Computed values

| Formula | Space group | expt. | Functional | Average volume per atom [Å^3/atom] |
|---|---|---|---|---|
| HfPd3 | Pm-3m | HfPd3 (P63/mmc): volume = 15.57 Å³/atom (diffraction) | PBEsol | 15.5 |
| tetragonal Rb2CaCl2Br2 | I4/mmm | - | PBEsol | 34.3 |
| tetragonal FeCu2Pt | P4/mmm | - | EAM (force field) | 11.9 |
| orthorhombic Ta2Mo2CN | Imm2 | - | PBEsol | 12.6 |